Task: estimate the GFN1-xTB (tight binding) result for Ga3PAs2 (Cc).
Answer: cell volume per atom 23.5 Å^3/atom

Task: estimate the PBEsol result for Co3Sn2S2 (R-3m, rhombohedral) (NSP calculation).
Answer: cell volume per atom 15.0 Å^3/atom
In the lab, Co3Sn2S2 (R-3m) shows a volume of 15.54 Å³/atom (diffraction).

Task: estimate the EAM (force field) result for NiCuAl5 (R3m, rhombohedral).
Answer: cell volume per atom 15.3 Å^3/atom

Q: What does SevenNet-l3i5 (machine-learned potential) give for K2ReF4Cl2 (P4/mmm, tetragonal)?
A: The cell volume per atom is 21.5 Å^3/atom.

Q: What does PBEsol give for VTi3Si2Ge2 (Pm, monoclinic) ((010) biaxial strain, ε = +2.4%)?
A: The cell volume per atom is 15.1 Å^3/atom.

Task: estimate the PBE result for Ir11Ni (P-6m2, hexagonal) (uniaxially strained by +2.4% along [1-100]).
Answer: cell volume per atom 14.5 Å^3/atom

Q: What does r2SCAN give for NaCl-type zirconium monophosphide (at p = 7.5 GPa)?
A: The cell volume per atom is 17.6 Å^3/atom.
When ZrP (Fm-3m) at ambient pressure is measured, the volume is 18.30 Å³/atom (diffraction).

Task: estimate the PBEsol result for Ti10CuSn6 (P-31m, trigonal).
Answer: cell volume per atom 18.0 Å^3/atom

Task: estimate the GFN1-xTB (tight binding) result for ordered Ge0.2Si0.8C (P3m1, trigonal).
Answer: cell volume per atom 11.5 Å^3/atom

Task: estimate the LDA result for hexagonal boron nitride ((0001) biaxial strain, ε = -1.5%).
Answer: cell volume per atom 8.5 Å^3/atom
Experiment gives unstrained BN (P63/mmc) a volume of 9.04 Å³/atom (diffraction).

Q: What does PET-MAD-S 1.6 (machine-learned potential) give for GaAl2H9 (P-3m1)?
A: The cell volume per atom is 10.0 Å^3/atom.

Q: What does PBEsol give for scandium orthotantalate (Pnc2, orthorhombic)?
A: The cell volume per atom is 11.5 Å^3/atom.

Q: What does PW91 give for cubic gallium monophosphide?
A: The cell volume per atom is 21.2 Å^3/atom.
Measurements on it find a volume of 20.24 Å³/atom (diffraction).

Task: estimate the LDA result for carbon (R-3m, rhombohedral) (uniaxially strained by +1% along [1-100]).
Answer: cell volume per atom 8.9 Å^3/atom
Experimentally, unstrained C (Fd-3m) has a volume of 5.67 Å³/atom (323 K, diffraction).

Task: estimate the PBE+U result for LiSmCrO4 (C2, monoclinic).
Answer: cell volume per atom 12.1 Å^3/atom

Q: What does PBEsol give for CaF2-type nickel disilicide?
A: The cell volume per atom is 13.2 Å^3/atom.
When NiSi2 (Fm-3m) is measured, the volume is 13.17 Å³/atom (diffraction).

Q: What does PBE give for In2AlN3 (I-4m2, tetragonal)?
A: The cell volume per atom is 14.1 Å^3/atom.

Task: estimate the PBE result for layered lithium cobaltate.
Answer: cell volume per atom 8.2 Å^3/atom
As measured, LiCoO2 (R-3m) has a volume of 8.04 Å³/atom (298 K, diffraction).

Q: What does r2SCAN give for ScBN2 (P3m1, trigonal) (at p = 4 GPa)?
A: The cell volume per atom is 10.0 Å^3/atom.

Task: estimate the PBE result for CdCo2O3 (I-4m2, tetragonal) (remark: not the ground state).
Answer: cell volume per atom 13.3 Å^3/atom

Task: estimate the PBE result for Sn2SSe (Pmm2).
Answer: cell volume per atom 26.8 Å^3/atom

Task: estimate the r2SCAN result for SrCaSn2O6 (Fm-3m).
Answer: cell volume per atom 13.2 Å^3/atom

Task: estimate the PET-MAD-S 1.6 (machine-learned potential) result for rutile TiO2 (P42/mnm) (-3% biaxial strain in the (001) plane).
Answer: cell volume per atom 10.0 Å^3/atom
Experiment gives unstrained TiO2 (P42/mnm) a volume of 10.39 Å³/atom (300 K, diffraction).

Q: What does optB88-vdW give for MgReSbBi (I4/mmm) (at 3 GPa)?
A: The cell volume per atom is 23.0 Å^3/atom.

Task: estimate the PBEsol result for MoSi2-type FeAl2 (I4/mmm).
Answer: cell volume per atom 12.5 Å^3/atom

Q: What does MACE-MPA-0 (machine-learned potential) give for CdZnS2 (P-4m2) (+2.25% biaxial strain in the (001) plane)?
A: The cell volume per atom is 23.4 Å^3/atom.

Task: estimate the rigid-ion Morse (force field) result for NiSnO3 (R-3).
Answer: cell volume per atom 11.3 Å^3/atom

Q: What does PBEsol give for SrZrO3 (Pnma)?
A: The cell volume per atom is 13.7 Å^3/atom.
In experiments on SrZrO3 (Pnma), the volume is 13.79 Å³/atom (diffraction).

Q: What does MACE-MPA-0 (machine-learned potential) give for NiMn (R-3m) (-1.5% biaxial strain in the (0001) plane)?
A: The cell volume per atom is 11.1 Å^3/atom.
Experiment gives unstrained NiMn (P4/mmm) a volume of 11.89 Å³/atom (diffraction).

Q: What does MACE-MPA-0 (machine-learned potential) give for thallium indium sulfide-II?
A: The cell volume per atom is 24.8 Å^3/atom.
As measured, it has a volume of 23.39 Å³/atom (diffraction).

Q: What does PET-OMAD-S (machine-learned potential) give for In7PAs3Sb3 (Imm2, orthorhombic) ((001) biaxial strain, ε = -2%)?
A: The cell volume per atom is 29.9 Å^3/atom.

Q: What does r2SCAN give for rock-salt tin(II) selenide (Fm-3m, cubic)?
A: The cell volume per atom is 27.3 Å^3/atom.
Experiment gives it a volume of 27.27 Å³/atom (diffraction).